We ran DFT-PBEsol on orthorhombic Al4PSb2As (space group Pmm2) (at p = 2 GPa) and found that its volume per atom is 24.5 Å^3/atom.
We ran DFT-PBEsol on monoclinic CdSbS2Br (space group C2/m) (+3% uniaxial strain parallel to [100]) and found that its minimum optical phonon frequency ω_min at the Γ point (imaginary modes negative) is 32.42 cm^-1, its orientationally averaged electronic relative permittivity ε_r,∞ is 8.995 and its orientationally averaged refractive index in the long-wavelength limit is 2.999.
When TiNbSi2 (space group P4/mmm) is calculated with DFT (LDA), the density of states N(E) averaged over approximately E_F ± 0.2 eV is 0.594 states/eV per atom and the mean carrier speed at the Fermi energy is 3.886 10⁵ m/s.
We ran rev-vdW-DF2 on rhombohedral bismuth manganite (BiMnO3) (space group R3m) (remark: doubtful) and found that its density of states N(E) averaged over approximately E_F ± 0.2 eV is 0.140 states/eV per atom and its DOS spin polarization near E_F is 85.41 %.
When monoclinic molybdenum diphosphide (MoP2) (space group C2/m) ((001) plane strained biaxially by -1.5%) is calculated with DFT-PBE, the a-axis length is 8.390 Å, the b-axis length is 3.119 Å, the cell parameter along the c axis is 7.548 Å, the ρ_calc is 6.053 g/cm^3, the average nearest-neighbor distance is 2.384 Å and the shortest bond length from P to its first coordination sphere is 2.194 Å. Measurements on MoP2 (C2/m) find c = 7.472 Å (X-ray diffraction, on the paper's own axes).
When CaF2 (space group Fm-3m) is calculated with GW (G0W0 from PBE), the computed lowest direct band-gap energy E_dir is 10.64 eV. Measurements on it find a smallest direct gap of 12.1 eV (far-UV reflectance).
We ran DFT-r2SCAN on WHfCSi (space group R3m) (on the lattice of WTiCSi) and found that its density of states N(E) averaged over approximately E_F ± 0.2 eV is 0.477 states/eV per atom and its mean carrier speed at the Fermi energy is 4.247 10⁵ m/s.
We ran GW (G0W0 from PBE) on cubic CaTiO3 (space group Pm-3m) (+2% biaxial strain in the (001) plane) and found that its computed E_gap is 3.18 eV. In the lab, unstrained CaTiO3 (Pnma) shows a band gap of 3.5 eV (approximate value).
When monoclinic Be3ZnO3Se (space group Pm) is calculated with DFT-PBEsol, the ρ_calc is 4.197 g/cm^3, the average nearest-neighbor distance is 1.731 Å, the a-axis length is 5.156 Å, the b-axis length is 3.132 Å, the cell parameter along the c axis is 5.396 Å and the interaxial angle β in the conventional cell is 94.91 deg.
We ran DFT-HSE06 on monoclinic ordered MoS1.5Se0.5 (space group P2/m) and found that its computed E_gap is 1.24 eV. In experiments on MoS1.5Se0.5 (alloy, P63/mmc), the optical gap is 1.79 eV (1 layer, photoluminescence).
When trigonal lithium aluminum disulfide (LiAlS2) (space group P3m1) ((0001) plane strained biaxially by +1.5%) is calculated with WC, the minimum optical phonon frequency ω_min at the Γ point (imaginary modes negative) is 84.33 cm^-1.
We ran DFT-PBEsol on monoclinic Cd6ZnSTe6 (space group Cm) ((100) plane strained biaxially by +1%) and found that its computed E_gap is 0.59 eV.
We ran DFT-PBE on ScBiFe2O6 (space group R3) (no spin) and found that its volume per atom is 10.8 Å^3/atom.
We ran DFT-PBEsol on monoclinic ZrTa5C6 (space group P2/m) (-3% biaxial strain parallel to (001), zero out-of-plane strain) and found that its computed E_gap is 0.00 eV.
We ran DFT-PBE on cubic iron (Fe) (space group Fm-3m) (remark: doubtful) and found that its volume per atom is 10.3 Å^3/atom. Measurements on it find a volume of 11.58 Å³/atom (diffraction).
We ran WC on tetragonal ordered PtGe0.5Si0.5 (space group P4/mmm) and found that its density of states N(E) averaged over approximately E_F ± 0.2 eV is 0.494 states/eV per atom and its mean carrier speed at the Fermi energy is 6.677 10⁵ m/s.
When cubic cesium hexaiodostannate (Cs2SnI6) (space group Fm-3m) ((001) plane strained biaxially by -1%) is calculated with DFT-PBEsol, the strain energy per atom is 0.273 meV per atom and the avg. in-plane stress (+ = tension) is -0.132 GPa.
We ran optB88-vdW on hexagonal LaPt5 (space group P6/mmm) (-0.8% uniaxial strain parallel to [1-100]) and found that its computed E_gap is 0.00 eV. Experiment gives unstrained LaPt5 (CaCu5 type, P6/mmm) a band gap of 0 eV (a metal, no gap).
We ran rSCAN on full-Heusler Ni2MnSn ((111) plane strained biaxially by +0.8%) and found that its density of states N(E) averaged over approximately E_F ± 0.2 eV is 0.508 states/eV per atom, its mean carrier speed at the Fermi energy is 5.667 10⁵ m/s, its DOS spin polarization near E_F is -22.72 % and its largest local spin magnetic moment μ_spin is 3.847 μB.
When YGaN2 (space group R-3m) is calculated with DFT (LDA), the volume per atom is 11.5 Å^3/atom.
When hexagonal manganese(II) telluride (MnTe) (space group P6_3/mmc) is calculated with DFT-PBEsol, the a-axis length is 3.978 Å, the cell parameter along the c axis is 12.91 Å, the ρ_calc is 6.851 g/cm^3, the average nearest-neighbor distance is 2.791 Å, the shortest bond length from Te to its first coordination sphere is 2.775 Å and the longest center-to-vertex distance in the Te coordination polyhedron is 2.840 Å. Experiment gives MnTe (α, NiAs type, P63/mmc) a density of 6.062 g/cm³ (298 K, X-ray unit cell volume).
When trigonal ScCu2InO4 (space group P-3m1) is calculated with DFT-HSE06, the computed E_gap is 2.14 eV.
When α-nickel monosulfide (space group P6_3/mmc) is calculated with AM05 (remark: without LO-TO splitting), the highest optical phonon frequency at Γ is 289 cm^-1. As measured, NiS (R3m) has a highest zone-centre phonon of 370 cm⁻¹ (Raman).
When Ca4HfN4 (space group P-1) is calculated with DFT-r2SCAN, the longest center-to-vertex distance in the N coordination polyhedron is 2.082 Å.